Calculated properties

Formula & Space group & System & measured & Theory & Remark & Result \\
\hline
α-NiS & - & 15 GPa & - & GGA-PBEsol & - & resistivity times mean free path, ρλ (in the basal plane) 13.48 10⁻¹⁶ Ω m²; resistivity times mean free path, ρλ (along c) 6.849 10⁻¹⁶ Ω m² \\
Au & Fm-3m & - & shear modulus 28 GPa (fcc, polycrystal), Young's modulus 79 GPa (annealed), C11 186 GPa (fcc), C12 161 GPa (single crystal, 298 K) & r²SCAN & - & density of states within about 0.2 eV of the Fermi level 0.270 states/eV per atom; mean Fermi velocity 14.23 10⁵ m/s; shear modulus (Hill average) 18.22 GPa; Young's modulus (Hill average) 52.58 GPa; elastic constant C11 168.9 GPa; elastic constant C12 147.4 GPa \\
tetragonal TiH$_2$ & - & - & - & GGA-PBEsol & - & resistivity times mean free path, ρλ (in the basal plane) 15.78 10⁻¹⁶ Ω m²; resistivity times mean free path, ρλ (along c) 13.54 10⁻¹⁶ Ω m² \\
Ga1 N2 Y1 & P3m1, trigonal & -3% (0001) biaxial strain & - & SevenNet-l3i5 (machine-learned potential) & - & energy relative to the unstrained cell 13.37 meV/atom; mean in-plane stress, positive in tension -4.949 GPa \\
cubic Ag2O & Pn-3m & at 3 GPa & - & GGA-PBEsol & - & elastic constant C11 102.4 GPa; elastic constant C12 103.9 GPa; elastic constant C44 -5.39 GPa \\
ordered CsI$_{0.75}$Cl$_{0.25}$ & Im$\bar{3}$m, cubic & - & - & GGA-PBE & - & bulk modulus 15 GPa \\
cristobalite-type BPO$_4$ & - & (110) in-plane biaxial strain of +1.5%, no out-of-plane cell relaxation & - & GGA-PBEsol & - & theoretical smallest direct gap 7.343 eV \\
ordered K$_{0.5}$Na$_{1.5}$O & Pn$\bar{3}$m, cubic & - & - & WC & doubtful & hole mass (harmonic mean over directions) 4.746 m_e \\
TiWC & I-4m2 & - & - & PET-OMAD-S (machine-learned potential) & - & volume 12.6 Å³ per atom \\
ordered AlAs$_{0.5}$Sb$_{0.5}$ & P$\bar{4}$m2, tetragonal & - & - & PET-OMat-S (machine-learned potential) & - & lowest optical phonon at the zone centre (negative if imaginary) 77.26 cm⁻¹ \\
ordered LiBr$_{0.5}$Cl$_{0.5}$ & P4/mmm, tetragonal & - & - & GGA-PBEsol & - & volume 18.1 Å³ per atom \\
B3 AlAs & - & 0.5 GPa & AlAs (zinc blende, F-43m) at ambient pressure: highest zone-centre phonon 363 cm⁻¹ (Raman) & GGA-PBEsol & without LO-TO splitting & top optical phonon 356 cm⁻¹ \\
C2 Hf1 W1 & P$\bar{3}$m1, trigonal & - & - & SevenNet-l3i5 (machine-learned potential) & - & energy of formation -0.16 eV per atom \\
delafossite AgInO$_2$ & - & - & - & GGA-PBE & doubtful: the gap is so narrow that the bands may be inverted & hole mass (harmonic mean over directions) 1.494 m_e \\
rock-salt ZrC & Fm$\bar{3}$m, cubic & - & - & LDA+SOC & - & density of states within about 0.2 eV of the Fermi level 0.150 states/eV per atom; mean Fermi velocity 5.358 10⁵ m/s \\
AlB2-type ScB$_2$ & P6/mmm, hexagonal & 1.5 GPa & ScB2 (P6/mmm) at ambient pressure: band gap 0 eV (a metal, no gap) & GGA-PBEsol & - & theoretical band gap 0.00 eV \\
TaVSi & P3m1 & - & - & GGA-PBEsol & - & energy of formation 0.04 eV per atom \\
β-cristobalite SiO$_2$ & I$\bar{4}$2d, tetragonal & -1.5% (001) biaxial strain & unstrained SiO2 (quartz, P3121): band gap 9.0 eV (approximate) & GGA-PBE & - & theoretical band gap 5.97 eV \\
Fe1 Sc2 & I4/mcm, tetragonal & - & - & GGA-PBEsol & - & bulk modulus 94 GPa \\
anti-NiAs-type NbN & - & - & NbN (hexagonal epsilon, P63/mmc): bulk modulus 373 GPa (ceramic, 300 K, ultrasonic measurements) & PET-MAD-S 1.6 (machine-learned potential) & - & bulk modulus 238 GPa \\
Ag1 In1 & P$\bar{3}$m1, trigonal & - & - & rSCAN & doubtful & density of states within about 0.2 eV of the Fermi level 0.281 states/eV per atom; mean Fermi velocity 11.02 10⁵ m/s \\
C2 Mo1 Si1 & R3m, rhombohedral & - & - & LAK & - & density of states within about 0.2 eV of the Fermi level 0.340 states/eV per atom; mean Fermi velocity 3.203 10⁵ m/s \\
MgGeO$_3$ ilmenite & - & 12 GPa & - & GGA-PBEsol & - & hole mass (harmonic mean over directions) 1.966 m_e; shear modulus (Hill average) 114.9 GPa; Young's modulus (Hill average) 295.7 GPa; elastic constant C11 424.0 GPa; elastic constant C12 182.9 GPa \\
wurtzite CdTe & P6$_3$mc, hexagonal & - & CdTe (F-43m): volume 34.01 Å³/atom (diffraction) & bond-order (force field) & - & volume 34.1 Å³ per atom \\
anatase-type SnO2 & I41/amd & - & SnO2 (P42/mnm): band gap 3.6 eV (bulk) & TPSS & - & theoretical smallest direct gap 1.978 eV \\
tetragonal LaC$_2$ & I4/mmm, tetragonal & +2.4% (001) biaxial strain & unstrained LaC2 (I4/mmm): a = 3.934, c = 6.572 Å (diffraction); unstrained LaC2 (tetragonal, I4/mmm): density 5.25 g/cm³ & r²SCAN & - & lattice constant a 4.049 Å; lattice constant c 6.552 Å; density 5.037 g/cm³; mean distance to the nearest neighbour 1.735 Å; shortest distance from C to its first shell of neighbours 1.287 Å; longest distance from C to its first shell of neighbours 1.287 Å \\
c-BN & - & -3% (110) biaxial strain & unstrained BN (F-43m): volume 5.91 Å³/atom (diffraction) & GGA-PBEsol & - & volume 5.6 Å³ per atom \\
ordered Sn$_{0.5}$Si$_{0.5}$O$_2$ & I$\bar{4}$, tetragonal & uniaxial strain ε = -2.4% along [001] & - & r²SCAN & - & energy relative to the unstrained cell 0.844 meV/atom; uniaxial stress, positive in tension -0.527 GPa \\
Si5 Sn1 & I$\bar{4}$m2, tetragonal & - & - & PET-MAD-S 1.6 (machine-learned potential) & - & lowest optical phonon at the zone centre (negative if imaginary) 96.23 cm⁻¹ \\
HfNi2 & Fd-3m & on the lattice of YNi2 & - & LDA & - & density of states within about 0.2 eV of the Fermi level 0.665 states/eV per atom; shear modulus (Hill average) 64.36 GPa; Young's modulus (Hill average) 166.9 GPa; elastic constant C11 217.5 GPa; elastic constant C12 96.93 GPa; elastic constant C44 67.24 GPa \\
B3 AlSb & - & 6 GPa & AlSb (F-43m) at ambient pressure: bulk modulus 59 GPa (polycrystal, 298 K) & PET-OMAD-S (machine-learned potential) & - & bulk modulus 78 GPa \\
wurtzite ZnS & - & +1% (0001) biaxial strain & unstrained ZnS (wurtzite 2H, P63mc): a = 3.81, c = 6.24 Å, density 4.09 g/cm³ (X-ray density) & GGA-PBEsol & - & lattice constant a 3.816 Å; lattice constant c 6.163 Å; density 4.163 g/cm³; mean distance to the nearest neighbour 2.325 Å; shortest distance from Zn to its first shell of neighbours 2.325 Å; longest distance from Zn to its first shell of neighbours 2.330 Å \\